First-principles data

HfPd2Ag2 in Cmmm, (010) surface by DFT-PBEsol → surface energy per unit area 1.18 J/m2
monoclinic W3S7Br4 in P2_1/m, monoclinic by HSE06+D3 → net spin moment 0.00 μB/atom
LiNiAl2 in P63/mmc, (10-11) surface, no spin by DFT-r2SCAN → surface energy per unit area 1.30 J/m2
cubic Sc3NiZn2N (scandium nickel zinc nitride) in Fd-3m, cubic by DFT-r2SCAN → net spin moment 0.00 μB/atom
orthorhombic YNi4Si (yttrium nickel silicide) in Cmmm, orthorhombic, (001) surface plane by DFT-r2SCAN → NH3 adsorption energy ΔE_ads in the molecular state from r2SCAN -0.94 eV
Ca2AgCd3As4 in Pm, neutral Ca vacancy by DFT-r2SCAN → vacancy-induced change in total magnetic moment 0.00 μ_B
tetragonal Mn2FeRh3Sb2 (manganese iron rhodium antimonide) in P-4m2, tetragonal, (112) surface plane by DFT-r2SCAN → WF 4.45 eV
scheelite HfGeO4 by DFT-r2SCAN → G 104 GPa, Young's modulus 273 GPa
tetragonal MgPd5Te (magnesium palladium telluride) in P4/mmm, tetragonal, (100) surface plane by DFT-PBEsol → WF 4.60 eV
rhombohedral RbNdO2 (rubidium neodymium oxide) in R-3m, rhombohedral by DFT-r2SCAN → ΔEf -2.79 eV per atom
tetragonal V-Re compound VRe2(103) in I4/mmm, tetragonal by DFT-r2SCAN → WF 4.99 eV
rhombohedral Sn5Se9 (tin selenide) in R-3m, rhombohedral by r2SCAN+rVV10 → G 19 GPa, Young's modulus 48 GPa
tetragonal AlZn4Cd2CuS8 in P-42m, tetragonal by DFT-r2SCAN → ΔEf -0.92 eV per atom
trigonal Sr2Ca3V3O13 (strontium calcium vanadium oxide) in P-3, trigonal by r2SCAN+U → G 37 GPa, Young's modulus 97 GPa
monoclinic ZrS2 (zirconium sulfide) in C2/m, monoclinic by r2SCAN+rVV10 → average volume per atom 24.3 Å3/atom
triclinic Ga18GdB5N24 in P1, triclinic by DFT-r2SCAN → density 6.00 g cm⁻³, energy above the convex hull of competing phases 182 meV/atom, cohesive energy 4.86 eV per atom
triclinic Ga2Pd19Te30Br6 in P-1, triclinic, scheme: MBD-FI, parts: layers by HSE06 without dispersion (on r2SCAN+rVV10's structures) → E_exf (HSE06, no dispersion) -1.5 meV Å⁻²
triclinic AgSnF6 (silver tin fluoride) in P-1, triclinic, (110) surface plane by DFT-r2SCAN → surface energy per unit area 0.19 J/m2
CsHf2Te4 in P2/m by r2SCAN+rVV10 → bulk modulus 27 GPa
orthorhombic V5Re4S (vanadium rhenium sulfide) in Cmcm, orthorhombic by DFT-r2SCAN → average volume per atom 13.6 Å3/atom
triclinic TaTe2 (tantalum telluride) in P-1, triclinic by r2SCAN+D4 → calculated Eg 0.00 eV [measured: TaTe2 (C2/m): band gap = 0 eV (metallic, no gap)]
orthorhombic VWO5 (vanadium tungsten oxide) in Pnma, orthorhombic by DFT-HSE06 → calculated minimum direct band gap 2.92 eV
tetragonal In5Bi3O (indium bismuth oxide) in I4/mcm, tetragonal, (112) surface plane by r2SCAN+rVV10 → surface energy per unit area 0.45 J/m2
Pt18Te17 in Cm by r2SCAN+rVV10 → density 11.52 g cm⁻³, energy above the convex hull of competing phases 47 meV/atom, cohesive energy 4.67 eV per atom, total density of states (TDOS) at EF 0.45 per eV per atom